Simulation summary

Compound, Space group, Case, Method, Remark, Formation energy [eV/atom], expt.
InGaAl2O6, Cm, -, MACE-MPA-0 (machine-learned potential), -, -2.46, -
Zr₂VW₃Si₃, Amm2, -, LAK, doubtful: it includes the strain energy of another functional's geometry, -0.37, -
Sn₂S₃Se, Pmc2₁, -, PET-OMat-S+D3(BJ) (machine-learned potential), -, -0.50, -
scandium aluminate, C2/m, -, MACE-MPA-0+D3(BJ) (machine-learned potential), -, -3.42, -
CsRbZrCl₆, F4̄3m, -, r²SCAN, -, -2.31, -
MnHgSeTe, P3m1, -, LDA, not the ground state; doubtful: it includes the strain energy of another functional's geometry, -0.06, -
Ti₂WMoS₈, Pmm2, -, PBE+D3(BJ), -, -1.06, -
In3GaAs2N2, Pm, -, PET-MAD-S 1.6 (machine-learned potential), -, -0.15, -
Na₄Li₂MnCl₈, I4/mmm, -, MACE-MPA-0 (machine-learned potential), -, -1.76, -
Sc2NbVAl4Sb4, C222, -, PET-OMat-S (machine-learned potential), -, -0.21, -
Al₂PAs, R3m, -, PET-OMat-S+D3(BJ) (machine-learned potential), -, -0.49, -
Ge₅Si, Imm2, -, r²SCAN, doubtful: it includes the strain energy of another functional's geometry, 0.02, -
InGaSeTe, R3m, -, r2SCAN+D3(BJ), doubtful: it includes the strain energy of another functional's geometry, -0.48, -
NbSeSBr₂, C2/m, "sheet, 1 layer thick", r2SCAN+D3(BJ), -, -1.01, -
3R-NbS2, R3m, "sheet, 1 layer", PET-OMat-S (machine-learned potential), doubtful: it includes the strain energy of another functional's geometry, -1.02, -
Hf2SiGeO8, Cm, -, MACE-MPA-0+D3(BJ) (machine-learned potential), -, -2.82, -
H₄SnN₂F₂, C2/m, -, rev-vdW-DF2, -, -1.03, -
PbGeTi₂O₆, I4mm, -, MACE-MPA-0 (machine-learned potential), -, -2.43, -
MgCd₃SSe₃, R3m, -, PBEsol, -, -0.73, -
Si₆Ge₃CSn₂, Cm, -, RPBE, doubtful: it includes the strain energy of another functional's geometry, 0.29, -
B2 nickel monoaluminide, Pm3̄m, -, PBE, doubtful: it includes the strain energy of another functional's geometry, -0.65, "formation enthalpy -120 kJ/mol (give or take 0.041, by oxide melt solution calorimetry)"
MgAgAs-type YAuPb, -, -, MACE-MPA-0 (machine-learned potential), -, -0.68, -
Ta₂WMo, C2/m, -, MACE-MPA-0 (machine-learned potential), -, -0.09, -
ZnIn₂, I4/mcm, -, PET-OMat-S (machine-learned potential), -, 0.02, -
TaNbMo₂S₈, -, sheet, PBEsol, doubtful: it includes the strain energy of another functional's geometry, -1.03, -
NbWS₄, Cm, "sheet, 1 layer thick", PBEsol, doubtful: it includes the strain energy of another functional's geometry, -1.03, -
Zn₆Te₅Se, P4̄m2, -, PET-OMAD-S (machine-learned potential), -, -0.44, -
SnGeSb₄S₈, Cm, -, LDA, -, -0.32, -
RuCo₂, C2/m, -, LDA, doubtful: it includes the strain energy of another functional's geometry, 0.13, -
HfZrTi₂Ge₂Si₆, C2, -, LAK, doubtful: it includes the strain energy of another functional's geometry, -0.33, -
NbSiC2, P63mc, -, SevenNet-0 (machine-learned potential), doubtful: it relaxed to a cell whose proportions differ from the given one's by over 8%, -0.10, -
ZrSn₂Se₅S, -, sheet, MACE-MPA-0+D3(BJ) (machine-learned potential), -, -0.63, -